DFT results

Within hybrid DFT (HSE06), a slab model of the (110) surface of AuCu2Zn (thickness ≈ 9 Å, indexed as {101} in the underlying tetragonal cell, Hg substituted for the outermost Au) (remark: doubtful) is found to have a density of electronic states g(E) within roughly 0.2 eV on either side of the Fermi level of 0.233 states/eV per atom.

Ca5Ga3 in Fmmm was studied in N12, where its density of electronic states g(E) within roughly 0.4 eV on either side of the Fermi level equals 0.848 states/eV per atom.

Within SOGGA11, tetragonal Sc2PdAu in P4/mmm is found to have a density of electronic states g(E) within roughly 0.4 eV on either side of the Fermi level of 0.712 states/eV per atom.

Within DFT (r2SCAN), RhCoNiAl in I-4m2 is found to have a lattice constant a of 3.747 Å and a lattice parameter c of 6.987 Å.

Within DFT (LDA), trigonal BaCaAu2As2 in P-3m1 (remark: doubtful: it includes the strain energy of another functional's geometry) is found to have a formation enthalpy of -0.95 eV/atom.

Within hybrid DFT (HSE06), monoclinic La2S3 in C2/m is found to have a V/N of 31.6 A^3/atom. Experiment gives La2S3 (Pnma) a volume of 25.78 Å³/atom (diffraction).

A neutral Co vacancy in Rb2Co2NiS4 in Fmmm (36-atom cell, from the pure elements) was studied in vdW-DF2 (remark: doubtful: it includes the strain energy of another functional's geometry), where its defect formation energy equals 1.04 eV.

Within HSE06@PBE, the (010) face of monoclinic KO3I in P21/m (12.7 Å thin film) is found to have an E_vac − E_CBM of 2.39 eV.

Within vdW-DF2, Bi_Sb (8-fold site) in hexagonal Zr5Sb4 in P63/mcm (site fraction 1/16) (remark: doubtful: it includes the strain energy of another functional's geometry) is found to have a substitution energy of 0.88 eV.

Within DFT-PBEsol, the (010) surface of Sn2BiSbTe5 in Cm (9.3 Å film) is found to have a specific surface energy of 0.28 J m-2.

monoclinic Zn3Al3As2PS3 in Cm was studied in DFT-PBEsol, where its speed of sound (longitudinal, polycrystalline) equals 5.828 km/s, its vt (polycrystal) equals 3.199 km/s and its elastic-constant Debye temperature TD equals 386.8 K.

Within hybrid DFT (HSE06), the (010) surface of Ta2Mo2C3 in C2/m (7.7 Å film) is found to have a computed VBM–CBM gap of 0.00 eV.

rhombohedral GeHfO3 in R3m was studied in DFT-PBEsol, where its elastic-constant Debye temperature TD equals 353.6 K.

Within PET-OMat-S (machine-learned potential), tetragonal Pb10Mg2Te3Se6S3 in I4/mmm is found to have a formation enthalpy of -0.57 eV/atom.

Within GAM, the (010) face of orthorhombic Cu2GeS2Se in Imm2 (22.4 Å thin film) is found to have an E_vac − E_CBM of 4.49 eV.

Within rev-vdW-DF2, a 2D sheet of orthorhombic Pb5SnSe6 in Amm2 (1-layer-thick film) (remark: doubtful) is found to have a me* of 0.12 mₑ.